Calculated properties

compound  space group  case  expt.  theory  remark  result
Ti2IrNiSi2  Pmn21  (100) surface, 7.4 Å film  -  DFT (LDA)  -  vacuum work function 4.74 eV
NaBaBi intermetallic  P31m  neutral Bi monovacancy (next to 6 Ba and 3 Na), supercell size: 27 atoms, reference: pure elements  -  PET-OMat-S (machine-learned potential)  -  defect formation energy 2.73 eV
W2FeB2 (tungsten iron boride)  Immm  (100) surface plane, film thickness 6.3 Å  -  MACE-MPA-0 (machine-learned potential)  -  surface energy σ 3.96 J/m²
zincite (zinc oxide)  -  (10-10) surface plane, film thickness 11.2 Å  electron affinity 4.6 eV ((10-10) face)  DFT (LDA)  -  electron affinity χ 5.04 eV
TiRh intermetallic  R-3m  (11-20) surface plane, film thickness 8.8 Å  -  DFT-PBE  -  density of states N(E) averaged over approximately E_F ± 0.2 eV 1.068 states/eV per atom
Sc2GeSiO7  Cm  -  -  DFT-r2SCAN  doubtful  orientationally averaged effective hole mass (harmonic average) 3.002 mₑ
HfSn3Se8 (hafnium tin selenide)  P-3m1  sheet, 2L  -  HSE06@PBE  -  calculated E_g^dir 0.881 eV
Ta2NbC3 (tantalum niobium carbide)  P-3m1  -  -  DFT-PBE  -  single-crystal elastic constant C33 543.3 GPa; single-crystal elastic constant C44 246.8 GPa; ν_H 0.228; polycrystalline longitudinal sound velocity 7.020 km/s; isotropic aggregate V_S 4.167 km/s; Debye temperature from elastic constants 613.4 K
beta-silicon nitride (0001) surface  P63/m  film thickness 7.3 Å  -  DFT-PBEsol  -  ionization potential (IP) 5.82 eV
CdHgSSe (11-20) surface  P3m1  film thickness 8.6 Å  -  DFT-PBE  -  average nearest-neighbor distance ⟨d_NN⟩ 2.558 Å; distance between the top and bottom atomic planes of the slab 7.078 Å; shortest interatomic distance 2.480 Å
Al2NP  C222  O substituting for P, under +0.8% of biaxial strain in the (110) plane (on the ordered crystal's own axes), 1 in 8  -  PBE+D3(BJ)  -  density of states N(E) averaged over approximately E_F ± 0.4 eV 0.080 states/eV per atom
rutile ZnF2  P42/mnm  (110) surface, 10.2 Å film  -  DFT-PBE  -  surface energy σ 0.40 J/m²
InGa2P2As  -  (100) film, ~8 Å thick, indexed on the ordered crystal's axes, outermost As replaced by N  -  HSE06@PBE  -  electron affinity χ 4.03 eV
α-quartz silica (0001) surface  -  film thickness 7.3 Å  bulk SiO2 (P42/mnm): optical gap 8.75 eV (single crystal, 290 K, optical absorption threshold)  DFT-r2SCAN  -  calculated E_g^dir 4.406 eV
GaAlN2 (gallium aluminum nitride)  R-3m  (11-20) surface plane, film thickness 4.4 Å  -  PET-OMat-S (machine-learned potential)  -  surface energy σ 2.48 J/m²
Ga3Al3As2PSb3 (10-10) surface  P31m  film thickness 6.3 Å  -  HSE06@PBE  -  electron affinity χ 4.42 eV